| crystal | symmetry | system | method | remark | highest optical phonon frequency at Γ [cm^-1] | experiment |
|---|---|---|---|---|---|---|
| AuGaSe₂ | No. 122 | - | DFT-PBEsol | without LO-TO splitting | 233 | - |
| C₂F₆S | No. 11 | - | r2SCAN+D3(BJ) | without LO-TO splitting | 1822 | - |
| ordered In₀.₇₅Al₀.₂₅Sb₀.₂₅As₀.₇₅ | No. 8 | - | DFT-r2SCAN | without LO-TO splitting | 345 | - |
| Ba2SrLa3Ca6 | I4mm | - | DFT-r2SCAN | without LO-TO splitting | 151 | - |
| LaHS2 | P21/m | -3% uniaxial strain along [100] | PET-MAD-S 1.6 (machine-learned potential) | without LO-TO splitting | 2666 | - |
| Ba2ZnF6 | P-3m1 | - | DFT-PBEsol | without LO-TO splitting | 445 | - |
| InGa₂BAs₄ | No. 160 | biaxial ε∥ = -1.6%, (0001) plane | DFT-PBEsol | without LO-TO splitting | 615 | - |
| TaPt₂ | No. 71 | under 3 GPa | DFT-r2SCAN | without LO-TO splitting | 175 | - |
| awaruite (Ni₃Fe) | - | - | DFT-PBEsol | without LO-TO splitting | 288 | - |
| LaGa₆Zn | No. 123 | - | DFT-HSE06 | without LO-TO splitting | 251 | - |
| La3CuSnSe7 | P63 | +1.2% biaxial strain in the (0001) plane | DFT-PBEsol | without LO-TO splitting | 258 | - |
| rock salt CdO | - | - | BLYP | without LO-TO splitting | 216 | highest zone-centre phonon 262 cm⁻¹ (rocksalt, infrared measurements) |